Simulation summary

At the DFT-PBE level, BiAlPAs (R3m) shows a volume of 28 Å³/atom.

At the DFT (r2SCAN) level, NaCoTi2O6 (P4mm) shows a net magnetic moment of 0.2 μB/atom.

According to SevenNet-0 (machine-learned potential), CdZn2Ga2O6 (R3m) (remark: without LO-TO splitting) has a highest zone-center phonon frequency of 618 cm-1.

According to DFT-PBE, RhCu (P-6m2) has a formation energy of 0.1 eV/atom.

According to GFN1-xTB (tight binding), ordered InP0.75Sb0.25 (P3m1) (remark: without LO-TO splitting) has a highest zone-center phonon frequency of 340 cm-1.

At the rev-vdW-DF2 level, rock-salt SrSe (remark: without LO-TO splitting) shows a highest zone-center phonon frequency of 134 cm-1. Experimentally, SrSe (Fm-3m) has a zone-centre TO phonon of 141 cm⁻¹.

According to DFT-PBEsol, an atomically thin sheet of NiO has a mean distance to the nearest neighbour of 1.887 Å, a height between the outermost atoms of 0.000 Å, a lattice constant a of 2.668 Å and a mean distance from the Ni site to its 4 nearest neighbours of 1.887 Å.

At the DFT-PBE level, hcp Fe (P63/mmc) shows a density of states within about 0.2 eV of the Fermi level of 1.235 states/eV per atom.

According to PBE+U, LiLuMn3O8 (P3m1) has a net magnetic moment of 0.7 μB/atom.

At the DFT-PBEsol level, HfZrGe2O8 (P422) (-1.2% biaxial strain in the (001) plane) shows a lattice constant a of 5.037 Å, a lattice constant c of 4.727 Å, a density of 7.519 g/cm³, a mean distance to the nearest neighbour of 1.854 Å, a shortest distance from Ge to its first shell of neighbours of 1.790 Å and a longest distance from Ge to its first shell of neighbours of 1.790 Å.

At the DFT-PBE level, Cr3Si-type Nb3Sb (+1.6% biaxial strain in the (001) plane) (remark: doubtful) shows a density of states within about 0.2 eV of the Fermi level of 0.497 states/eV per atom.

At the DFT (r2SCAN) level, Ga2AlP2As (P3m1) shows a mean electron effective mass of 0.37 m_e.

According to MACE-MPA-0 (machine-learned potential), Sn3Ge6Si (R3m) has a formation energy of 0.1 eV/atom.

At the DFT (LDA) level, La2FeCoSi2 (P-4m2) (-0.75% biaxial strain in the (001) plane) (remark: doubtful: the average over energy may be far from the value at the Fermi level itself, and can even change the other way) shows a density of states within about 0.2 eV of the Fermi level of 0.474 states/eV per atom.

According to DFT-PBE, Hf2MoTi2N5 (Imm2) (on the lattice of Hf2ZrTi2N5) has a density of states within about 0.2 eV of the Fermi level of 0.556 states/eV per atom.

At the MS2 level, PbZrO3 (P4mm) (on the lattice of PbTiO3) shows a theoretical smallest direct gap of 2.537 eV.

At the DFT (r2SCAN) level, Hf2MoCN2 (P3m1) shows a density of states within about 0.2 eV of the Fermi level of 0.333 states/eV per atom.

According to PET-OMAD-S+D3(BJ) (machine-learned potential), ScN (P63mc) (on the lattice of InN) (remark: without LO-TO splitting) has a highest zone-center phonon frequency of 517 cm-1. In the lab, ScN (Fm-3m) shows a highest zone-centre phonon of 340.7 cm⁻¹ (film, spectroscopic ellipsometry).

At the DFT-PBE level, HfZrN2 (P4/mmm) shows an elastic constant C13 of 105.9 GPa, an elastic constant C33 of 570.4 GPa, an elastic constant C44 of 120.2 GPa, a Drude plasma energy (mean over directions) of 8.896 eV, a Drude plasma energy (in the basal plane) of 8.899 eV and a Drude plasma energy (along c) of 8.892 eV.

According to DFT (r2SCAN), trigonal Te (P3121) (-1% biaxial strain in the (0001) plane) has a volume of 36 Å³/atom. In experiments on unstrained Te (P3121), the volume is 34.00 Å³/atom (diffraction).

According to DFT-PBEsol, Ba2LaNa3O6 (P4/mmm) has a theoretical band gap of 0.0 eV.

According to DFT-PBE, CdMnTe2 (Cm) (-1.5% biaxial strain in the (001) plane) has a hole mass (harmonic mean over directions) of 0.300 m_e, a largest spin moment on one atom of 4.641 μB, an energy relative to the unstrained cell of 3.189 meV/atom and a mean in-plane stress, positive in tension of -1.001 GPa.

According to DFT-PBE, an atomically thin sheet of Hf3S5Te (+6% biaxial strain in its plane) has a mean distance to the nearest neighbour of 2.638 Å, a height between the outermost atoms of 3.115 Å, a shortest distance from S to its first shell of neighbours of 2.596 Å and a longest distance from S to its first shell of neighbours of 2.610 Å.

At the DFT-PBEsol level, pyrite PtP2 (-1.5% biaxial strain in the (001) plane) (remark: without LO-TO splitting) shows a highest zone-center phonon frequency of 511 cm-1.

According to SevenNet-l3i5 (machine-learned potential), CsCl-type RuAl (+2.4% uniaxial strain along [001]) has an energy relative to the unstrained cell of 5.372 meV/atom and a uniaxial stress, positive in tension of 5.154 GPa.

At the DFT (r2SCAN) level, TaNb2CO2 (Cm) shows a density of states within about 0.2 eV of the Fermi level of 0.475 states/eV per atom.

At the PBE0 level, GeSi5 (P3m1) shows a theoretical smallest direct gap of 2.784 eV.

At the MACE-MPA-0+D3(BJ) (machine-learned potential) level, K2TaNbO6 (Fm-3m) shows a formation energy of -2.8 eV/atom.

At the AM05 level, ordered Ge0.25Si0.75O2 (P3) (+1.2% biaxial strain in the (0001) plane) shows a theoretical band gap of 4.5 eV.

According to LAK, CoCuAl2 (P4/mmm) has a density of states within about 0.2 eV of the Fermi level of 0.442 states/eV per atom.

According to DFT-PBEsol, Pb3Ti2SnO9 (P4/mmm) has a lattice constant a of 3.982 Å, a lattice constant c of 11.88 Å, a density of 8.636 g/cm³ and a mean distance to the nearest neighbour of 2.125 Å.

According to DFT-PBE, NiMg (Pm-3m) has a volume of 15 Å³/atom.